LDA (VWN) gives 1T-HfSe2 in P-3m1 (-0.8% biaxial strain in the (0001) plane) (remark: doubtful: the gap is so narrow that the bands may be crossed or inverted) a calculated bandgap of 0.05 eV. In the lab, unstrained HfSe2 (P-3m1) shows a band gap of 1.1 eV.

PBE0 gives VBrCl in Cm (at 1 GPa) a calculated bandgap of 4.73 eV.

PBE+D3(BJ) gives ordered Ta0.5Nb0.5WS2Se2 in P-6m2 (+1.6% biaxial strain in the (0001) plane) a calculated bandgap of 0.00 eV.

HSE06@PBE predicts that SnSi5C6 in P3m1 has a calculated bandgap of 1.79 eV.

optB88-vdW gives Sb in Pm-3m a calculated bandgap of 0.00 eV. As measured, Sb (amorphous) has a band gap of 0.1 eV.

GGA-PBEsol predicts that In2AlP3 in P3m1 (+2% biaxial strain in the (11-20) plane, other dimensions held) has a calculated bandgap of 0.65 eV.

r²SCAN predicts that the cadmium zinc telluride CdZn2Te3 in P63mc has a calculated bandgap of 1.37 eV.

HSE06@PBE gives ordered Ge0.75Si0.25 in Cm (+2.25% shear strain between [001] and [010]) a calculated bandgap of 0.64 eV.

GGA-PBE gives ordered MoSSe0.5Te0.5 in P3m1 a calculated bandgap of 0.36 eV.

HSE06@PBE gives SrPbHf2S6 in Amm2 a calculated bandgap of 1.93 eV.

r²SCAN+D3(BJ) gives the indium iodide InI3 in P21/c (-3% biaxial strain in the (001) plane) a calculated bandgap of 2.50 eV. Experiment gives unstrained InI3 (P21/c) a band gap of 2.71 eV (powder, diffuse reflectance).

r²SCAN predicts that HfTi2TaSi8 in Pm has a calculated bandgap of 0.00 eV.